Calculations on Ga₁₀RuLa₂ (I4/mmm, No. 139) with MACE-MPA-0 (machine-learned potential) yield a G_VRH of 22.98 GPa, a Young's modulus (Voigt–Reuss–Hill average) of 61.76 GPa, a C11 of 107.3 GPa, a C12 of 39.36 GPa, a C13 of 48.41 GPa and a C33 of 105.9 GPa.
With GGA-PBEsol, we obtain for In₂MgGeN₄ (I4̄2m, No. 121) a mean atomic volume of 13.6 A^3/atom.
Calculations on GaZnMg (I4mm, No. 107) with r²SCAN yield a density of electronic states g(E) within roughly 0.2 eV on either side of the Fermi level of 0.368 states/eV per atom.
Calculations on Cs5AgO2Te (P4/mmm) with GAM yield a mean atomic volume of 42.8 A^3/atom.
Experimentally, Ca2H3Br (P-3m1) has a = 3.914, c = 6.97 Å (cell quoted from ICSD entry 420928). With HSE, we obtain for Ca₂H₃Br (P3̄m1, No. 164) an a-axis length of 3.906 angstrom, a lattice parameter c of 6.880 angstrom, a mass per unit volume of 2.979 g/cm³, an average nearest-neighbor distance of 2.447 angstrom, a shortest center-to-vertex distance in the H coordination polyhedron of 2.268 angstrom and a maximum distance from H to its first-shell neighbors of 2.589 angstrom.
Calculations on BaSb (P6₃/mmc, No. 194) with GGA-PBEsol yield a density of electronic states g(E) within roughly 0.2 eV on either side of the Fermi level of 1.150 states/eV per atom, an average Fermi velocity of 3.371 10⁵ m/s and a relative total energy (P6̄2m phase taken as zero) of 340.0 meV per atom.
Calculations on Nb₄S₆TeSe (Pm, No. 6) with LDA (remark: doubtful: it includes the strain energy of another functional's geometry) yield a ΔE_f of -1.14 eV atom⁻¹.
Calculations on NiCoRuV (Pmmm, No. 47) with LDA yield a net magnetic moment μ of 0.03 μB/atom.
With MS-PBEl, we obtain for Ga₄CoSc₅ (P4/mmm, No. 123) (-3% biaxial strain in the (001) plane) a density of electronic states g(E) within roughly 0.2 eV on either side of the Fermi level of 0.403 states/eV per atom, a spin polarisation near the Fermi level of 8.97 % and a largest local magnetic moment (spin contribution) of 1.264 μB.
Calculations on C₄F₆ (R3̄m, No. 166) (at 4.5 GPa) with MACE-MPA-0+D3(BJ) (machine-learned potential) yield a mean atomic volume of 11.5 A^3/atom.
With PET-OMat-S (machine-learned potential), we obtain for TiPtGe2 (Pmc21) (+3% uniaxial strain along [010]) (remark: doubtful: it relaxed to a cell whose proportions differ from the given one's by over 8%) an E_strained − E_unstrained of 3.170 meV per atom and a uniaxial stress (+ tensile, − compressive) of 1.898 GPa.
With LDA, we obtain for hexagonal ZrO (P-62m) a computed band-gap energy of 0.00 eV.
Calculations on Ru₂PbS₆ (P3̄1m, No. 162) (at 2 GPa) with MACE-MPA-0 (machine-learned potential) yield a mean atomic volume of 19.2 A^3/atom.
With GGA-PBEsol, we obtain for Ni₅PtFeMn (Amm2, No. 38) a density of electronic states g(E) within roughly 0.2 eV on either side of the Fermi level of 0.748 states/eV per atom, a spin polarisation near the Fermi level of -28.46 % and a largest local magnetic moment (spin contribution) of 3.273 μB.
Calculations on Co2NiMoO6 (R3) with optB88-vdW yield a mean atomic volume of 9.9 A^3/atom.
Calculations on FeLiNa₂H₆ (Fm3̄m, No. 225) with LDA (VWN) (remark: doubtful: the run may have ended in a false, metastable or unconverged electronic or spin state) yield a net magnetic moment μ of 0.00 μB/atom.
Calculations on NiPdCo (Imm2, No. 44) (+1.6% biaxial strain in the (001) plane, other dimensions held) with GGA-PBEsol yield a net magnetic moment μ of 0.94 μB/atom.
Calculations on yttrium oxide fluoride (YOF) (R3̄m, No. 166) (on the lattice of BiOF) with HSE06+D3(BJ) yield a computed band-gap energy of 6.10 eV.
Calculations on YNaSSe (R3m, No. 160) with GGA-PBEsol yield a mean atomic volume of 23.4 A^3/atom.
Calculations on In₆NiCoPd₄ (I4/mmm, No. 139) with r²SCAN yield a mean atomic volume of 16.8 A^3/atom.
Experiment gives Ir2USi2 (P4/nmm) an ordered moment of 0.1 μB (for U, neutron diffraction). With HSE, we obtain for Ir₂USi₂ (I4/mmm, No. 139) a density of electronic states g(E) within roughly 0.4 eV on either side of the Fermi level of 0.245 states/eV per atom and a largest local magnetic moment (spin contribution) of 2.158 μB.
Calculations on Ba₂GeTe₃ (P3̄m1, No. 164) with PET-OMat-S (machine-learned potential) yield a mean atomic volume of 38.5 A^3/atom.
Calculations on MgCdCu3Ga (P63mc) with GGA-PBEsol yield a ΔE_f of -0.19 eV atom⁻¹.
Calculations on Zn₂Cd₆Se₅Te₃ (P3m1, No. 156) with r²SCAN yield a mean atomic volume of 29.6 A^3/atom.
Calculations on CaSn2Se3 (Immm) with GGA-PBEsol yield a computed band-gap energy of 0.36 eV.
Calculations on Ga₂AgCuV₄ (Pm, No. 6) with HSE yield a mean atomic volume of 13.9 A^3/atom.
With GGA-PBEsol, we obtain for Ba2BiI (P4/mmm) a mean atomic volume of 43.1 A^3/atom.
With HSE, we obtain for Ga₂BeSiN₄ (I4̄2m, No. 121) a C33 of 346.5 GPa, a C44 of 193.1 GPa, an isotropic Poisson ratio (VRH) of 0.232, a speed of sound (longitudinal, polycrystalline) of 9.030 km/s, an aggregate shear-wave velocity V_S of 5.332 km/s and a θ_D^el of 822.6 K.
With N12, we obtain for niobium tetratelluride (NbTe₄) (P4/mcc, No. 124) (+1.5% biaxial strain in the (100) plane, other dimensions held) an E_strained − E_unstrained of 2.821 meV per atom and an average of the two in-plane principal stresses (tension taken as positive) of 1.323 GPa.
With r²SCAN, we obtain for GaCu₂BaS₄ (I4̄2m, No. 121) a density of electronic states g(E) within roughly 0.2 eV on either side of the Fermi level of 0.477 states/eV per atom.
With BLYP, we obtain for Zr3W2 (I4/mmm) (on the lattice of Ta3W2) a density of electronic states g(E) within roughly 0.2 eV on either side of the Fermi level of 1.464 states/eV per atom.
With GGA-PBEsol, we obtain for Ga₂In₂AsSb₃ (R3̄m, No. 166) (-2.25% uniaxial strain along [0001], other dimensions held) (remark: doubtful) a density of electronic states g(E) within roughly 0.2 eV on either side of the Fermi level of 0.570 states/eV per atom.